Ba<sub>2</sub>AgAsO<sub>6</sub> [I4/m] / HISS / calculated band gap: 2.1 eV
MgY<sub>2</sub>N [P6<sub>3</sub>/mmc] / HSE06 / DOS within ~0.2 eV of E<sub>F</sub>: 0.856 states/eV per atom
Ba<sub>2</sub>Pb<sub>3</sub>SnS<sub>6</sub> [C2] / r2SCAN / mean atomic volume: 29 A^3/atom
NbMnRuIr [F-43m], under biaxial strain of +0.5% in the (111) plane / r2SCAN / unit-cell parameter a: 6.234 Å / volumetric mass density: 12.09 g/cm³ / average nearest-neighbour interatomic distance: 2.683 Å / shortest Ir–neighbor distance in the first coordination shell: 2.685 Å / maximum first-shell bond length around iridium: 2.705 Å / out-of-plane strain ε<sub>⊥</sub> for the (111) orientation: -0.356 %
kotulskite (PdTe), under biaxial strain of -0.5% in the (0001) plane / PET-OMat-S (machine-learned potential) / mean atomic volume: 22 A^3/atom; vs experimental value: unstrained PdTe (P63/mmc): volume 21.17 Å³/atom (diffraction)
BGe<sub>2</sub>P [I-42d] / PBEsol / electron effective mass: 0.30 m_e
RbO<sub>3</sub>Cl [P2<sub>1</sub>/m] / HSE06 / mean atomic volume: 20 A^3/atom; vs experimental value: RbO3Cl (R3m): volume 17.51 Å³/atom (diffraction)
Pb<sub>6</sub>S<sub>5</sub> [C2/m], under biaxial strain of -1% in the (001) plane / mBEEF / DOS within ~0.4 eV of E<sub>F</sub>: 0.139 states/eV per atom